| Crystal | Symmetry | Case | experiment | Functional | Computed E_gap [eV] |
|---|---|---|---|---|---|
| Sc3Ru2Zn | No. 123 | - | - | HISS | 0.00 |
| GeIn2S2Te2 | No. 160 | constrained to the SnIn2S2Te2 lattice | - | HISS | 0.00 |
| PbCd2SSe2 | No. 164 | - | - | B3LYP | 1.15 |
| LaPdSi | No. 187 | ε_[1-100] = -2.4%, uniaxial | - | HSE06 | 0.00 |
| ScYN2 | No. 99 | - | - | LDA | 0.00 |
| B4N2AsP | No. 6 | at 1.5 GPa | - | r²SCAN+rVV10 | 0.00 |
| PdAuAgIn | No. 119 | -3.6% (100) biaxial strain, out-of-plane dimension fixed | - | TM | 0.00 |
| Ti2Al5Ag | No. 38 | - | - | HSE06 | 0.00 |
| Sr2CuO2Br | No. 166 | - | - | revTPSS | 2.49 |
| FeSi-type RuSi | - | ε_[001] = -1.5%, uniaxial | unstrained RuSi (P213): band gap 0.31 eV (activated resistivity) | HSE06 | 0.67 |
| K5H4Br | No. 71 | - | - | r²SCANh | 4.61 |
| tetragonal perovskite KNbO3 | - | +2% [001] uniaxial strain, lateral dimensions fixed | - | PBEsol | 1.57 |